First-principles data

Compound; Symmetry; Case; Theory; Remark; Result; experiment
Ta3TiO8; Immm; at 20 GPa; AM05; -; density of states within about 0.4 eV of the Fermi energy 0.434 states/eV per atom; -
Re4Se5Te3; P3m1, No. 156; -; PBE+D3(BJ); -; "density of states within about 0.4 eV of the Fermi energy 0.795 states/eV per atom; degree of spin polarisation around E_F 8.38 %; maximum spin magnetic moment on a single atom 0.396 μ_B"; -
Cd2AsCl; R-3m, No. 166; -; AM05; -; formation energy from the elements -0.34 eV/atom; -
WMo2; P-3m1, No. 164; biaxial ε_∥ = +1.2%, (0001) plane; GGA-PBEsol; -; volume per atom 15.7 A^3/atom; -
WTeReO9; P3m1, No. 156; -; GGA-PBE; -; calculated band gap 0.00 eV; -
GaAlBN3; P3m1, No. 156; -; MACE-MPA-0 (machine-learned potential); -; formation energy from the elements -0.75 eV/atom; -
Cd3TeS2; Cmc21, No. 36; uniaxially strained by +3.6% along [100]; PET-OMAD-S (machine-learned potential); -; "strain energy per atom 4.804 meV per atom; σ (uniaxial, tension positive) 1.574 GPa"; -
LuScTa2O8; P2; +0.75% uniaxial strain along [001]; SevenNet-0 (machine-learned potential); -; volume per atom 12.4 A^3/atom; -
Fe3Ni2; C2/m, No. 12; biaxial ε_∥ = +2.4%, (100) plane; r2SCAN meta-GGA; -; magnetic moment per atom 1.93 μB/atom; unstrained Fe0.6Ni0.4 (alloy, Fm-3m): saturation moment per atom 1.673 μB (5 K, SQUID magnetometry)
Sc2AlN3; I-4m2; -; vdW-DF-cx; -; volume per atom 13.1 A^3/atom; -
SrScIr4; F-43m, No. 216; +4.5% equibiaxial strain in (001), other strain components zero; SevenNet-l3i5 (machine-learned potential); -; "strain energy per atom 78.30 meV per atom; ⟨σ_∥⟩ (tension positive) 13.48 GPa"; -
ZrCr4N5; I4/mmm; -; PET-OMat-S (machine-learned potential); without LO-TO splitting; highest-frequency Γ mode without LO–TO splitting 611 cm-1; -
alpha-LiH2N; I-4; -4.5% biaxial strain in the (110) plane, other dimensions held; r2SCAN meta-GGA; -; "lowest zone-center optical phonon frequency (negative if imaginary) 102.5 cm-1; mean clamped-ion dielectric constant 2.687; long-wavelength index of refraction (isotropic average) 1.639"; -
In2GaAlSe6; -; freestanding sheet, in-plane ε_xx = ε_yy = +3%; revPBE+D3(BJ); -; effective mass of electrons 0.34 m₀; -
SmS; Fm-3m, No. 225; -; GGA-PBEsol; -; "density of states within about 0.2 eV of the Fermi energy 4.018 states/eV per atom; mean Fermi velocity ⟨v_F⟩ 0.528 10⁵ m/s; degree of spin polarisation around E_F 95.68 %; maximum spin magnetic moment on a single atom 5.465 μ_B"; -
In2S3; R-3m, No. 166; -; r2SCAN+rVV10; -; calculated band gap 0.95 eV; In2S3 (β, I41/amd): band gap 2.0 eV
FeCoMn2; Fm-3m, No. 225; -; PET-OMat-S (machine-learned potential); -; volume per atom 11.2 A^3/atom; -
Ga3AlNAs3; Pm, No. 6; -; GGA-PBEsol; -; mean distance between the nitrogen site and the 4 closest atoms 2.048 Å; -
Y4As2Te3; P-6m2, No. 187; -; r2SCANh; doubtful: the step to a band edge, which was taken from another method's bands, may not hold here; calculated band gap 0.00 eV; -
BaPbFeBiO6; F-43m, No. 216; ferromagnetic (111) planes stacked antiferromagnetically; GGA-PBEsol; -; maximum spin magnetic moment on a single atom 2.476 μ_B; -
Hf4AlN3; P63/mmc; +1% biaxial strain in the (0001) plane, other dimensions held; GGA-PBEsol; -; calculated band gap 0.00 eV; -
Ba2InSbSe5; Cmc21, No. 36; biaxial ε_∥ = -3%, (001) plane; HSE06@PBE; -; calculated smallest direct gap 2.144 eV; -
In5Ga3O12; P1, No. 1; biaxial ε_∥ = -1%, (001) plane; GGA-PBE; -; "a-axis lattice constant 5.319 Å; unit-cell parameter b 5.431 Å; lattice parameter c 7.960 Å; mass density 7.043 g/cm³; average nearest-neighbor distance ⟨d_NN⟩ 2.033 Å; smallest first-neighbour distance of indium 2.125 Å"; -
Sr2HfGeO6; Fm-3m, No. 225; -; MACE-MPA-0 (machine-learned potential); -; lowest zone-center optical phonon frequency (negative if imaginary) -95.41 cm-1; -
Ru2NiAl; Fm-3m, No. 225; -; GGA-PBEsol; without LO-TO splitting; highest-frequency Γ mode without LO–TO splitting 350 cm-1; -
Ru4Ge3Si; R3, No. 146; -; HSE06 hybrid DFT; doubtful: the step to a band edge, which was taken from another method's bands, may not hold here; calculated band gap 0.57 eV; -
Nb4CN3; C2/m; P-3m1 order; r2SCAN meta-GGA; doubtful: it includes the strain energy of another functional's geometry; E − E(Pmm2 ordering) -4.824 meV per atom; -
Pb2SbI; P3m1, No. 156; -; PET-OMat-S (machine-learned potential); -; formation energy from the elements -0.27 eV/atom; -
simple cubic Ge; -; -; GGA-PBE; -; bulk modulus K 68 GPa; Ge (4-coordinated, Fd-3m): bulk modulus 75 GPa
Ba2SrTi3O9; Pmm2; +1% uniaxial strain along [010]; rigid-ion Morse (force field); doubtful; "strain energy per atom 0.539 meV per atom; σ (uniaxial, tension positive) 1.356 GPa"; -
NiAs-type PtSb; -; relaxed from P63/mmc; r2SCAN meta-GGA; -; "a-axis lattice constant 4.182 Å; lattice parameter c 5.518 Å; mass density 12.59 g/cm³; average nearest-neighbor distance ⟨d_NN⟩ 2.770 Å; minimum pair distance r_min around Pt sites 2.759 Å"; a = 4.13, c = 5.47 Å (NiAs type)
Ta2O5; Cmmm, No. 65; biaxial ε_∥ = +1.5%, (001) plane; PET-MAD-S 1.6 (machine-learned potential); -; volume per atom 14.2 A^3/atom; unstrained Ta2O5 (Pmmm): volume 12.73 Å³/atom (diffraction)